First-principles data

formula, symmetry, case, experimental value, theory, remark, result
tetragonal TaNbC2, "P-4m2, no. 115", -, -, PET-OMAD-S (machine-learned potential), -, lowest zone-centre optic mode frequency (negative when imaginary) 137.9 cm^-1
cubic BaSnO3, "Pm-3m, no. 221", -, "highest zone-centre phonon = 723 cm⁻¹ (cubic perovskite, single crystal, LO3 mode, flux-grown, far-IR spectroscopy)", DFT-PBEsol, without LO-TO splitting, highest-frequency Γ mode without LO–TO splitting 611 cm^-1
trigonal GaBPSb, "P3m1, no. 156", "(0001) in-plane biaxial strain of +3%, no out-of-plane cell relaxation", -, B3PW91, -, computed lowest direct band-gap energy E_dir 1.559 eV
zinc-blende CdSe, "F-43m, no. 216", +1% isotropic strain within the (001) plane, "CdSe (F-43m): electron mass = 0.119 m_e (film, doped, 10.5 nm, 4.2 K, cyclotron resonance)", DFT-PBEsol, -, electron band mass 0.05 m_e
cubic LiMgAgSn, "F-43m, no. 216", -, -, PET-OMAD-S (machine-learned potential), -, volume 18.3 Å³ per atom
cubic Si3NbN4, "Pm-3m, no. 221", -, -, DFT (r2SCAN), -, K0 200 GPa
tetragonal MoW2, "I4/mmm, no. 139", -, -, SCAN, -, volume 15.5 Å³ per atom
rhombohedral Al2PAs, "R3m, no. 160", -, -, DFT-PBEsol, -, polycrystalline transverse sound velocity 3.724 km/s; elastic Debye temperature θD 442.7 K
trigonal Hf2VN3, "P-3m1, no. 164", -, -, PET-MAD-S 1.6 (machine-learned potential), -, K0 247 GPa
rhombohedral LaAlO3, -, -0.5% isotropic strain within the (0001) plane, -, DFT-PBEsol, without LO-TO splitting, highest-frequency Γ mode without LO–TO splitting 764 cm^-1
L12 TiAl3, "Pm-3m, no. 221", -, "TiAl3 (tI8, I4/mmm): shear modulus = 93 GPa (polycrystal, average of single-crystal constants); TiAl3 (I4/mmm): Young's modulus = 215 GPa, Poisson's ratio = 0.196 (ultrasonic pulse echo)", PET-OMAD-S (machine-learned potential), -, Hill shear modulus 58.82 GPa; VRH Young's modulus 147.0 GPa; frequency of the highest optical mode at Γ in the computed cell 336.8 cm^-1; isotropic Poisson ratio (VRH) 0.249; vL (polycrystal) 7.122 km/s; polycrystalline transverse sound velocity 4.115 km/s
cubic C, "Fd-3m, no. 227", -0.8% isotropic strain within the (001) plane, "unstrained C (Fd-3m): volume = 5.67 Å³/atom (293 K, diffraction)", GFN1-xTB (tight binding), -, volume 5.5 Å³ per atom
trigonal HfTa2C3, "P-3m1, no. 164", -, -, DFT (r2SCAN), -, ΔEf -0.91 eV atom⁻¹
tetragonal LaVBN, "P4/nmm, no. 129", -, -, PET-OMat-S (machine-learned potential), -, volume 14.2 Å³ per atom
tetragonal YGaN2, "P-4m2, no. 115", -0.75% isotropic strain within the (110) plane, -, PW91, -, reciprocal of the direction-averaged inverse hole effective mass 1.495 m_e; elastic strain energy 0.658 meV/atom; average of the two in-plane principal stresses (tension taken as positive) -0.944 GPa
cubic TaNbIr6, "Fm-3m, no. 225", -, -, PET-OMAD-S (machine-learned potential), -, volume 14.6 Å³ per atom
tetragonal Hf2ZrTaN4, "I-4m2, no. 119", -, -, DFT-PBEsol, -, C33 666.2 GPa; C44 113.5 GPa; isotropic Poisson ratio (VRH) 0.268; vL (polycrystal) 6.384 km/s; polycrystalline transverse sound velocity 3.594 km/s; elastic Debye temperature θD 531.5 K
GaBP2, P-4m2, -, -, MS2, -, reciprocal of the direction-averaged inverse hole effective mass 0.297 m_e
hexagonal AgIn, "P-6m2, no. 187", -, -, PBE+D3(BJ), -, volume 20.2 Å³ per atom
cubic YB6, "Pm-3m, no. 221", at p = 5 GPa, -, DFT (r2SCAN), doubtful, electron MFP at 300 K 4.140 nm
tetragonal BeZnS2, "P-4m2, no. 115", "-3.6% strain along [100], no Poisson relaxation", -, DFT-PBEsol, -, mean NN distance 2.139 Å; minimum first-shell distance around Zn 2.271 Å; first-shell Zn bond distance (max.) 2.277 Å
zinc-blende SiGe, F-43m, "-2.4% biaxial strain in the (001) plane, other dimensions held", "Si0.5Ge0.5 (alloy, amorphous): optical gap = 1.43 eV (film, hydrogenated a-Si,Ge:H, about 50 at.% Ge, magnetron sputtered, Tauc plot)", B3LYP, -, computed E_gap 1.60 eV
cubic Mg4Ag3AuSb4, "P-43m, no. 215", -, -, PET-OMAD-S (machine-learned potential), -, volume 22.6 Å³ per atom
tetragonal ScAlN2, "P-4m2, no. 115", -0.75% isotropic strain within the (100) plane, -, DFT-PBEsol, -, electron band mass 0.60 m_e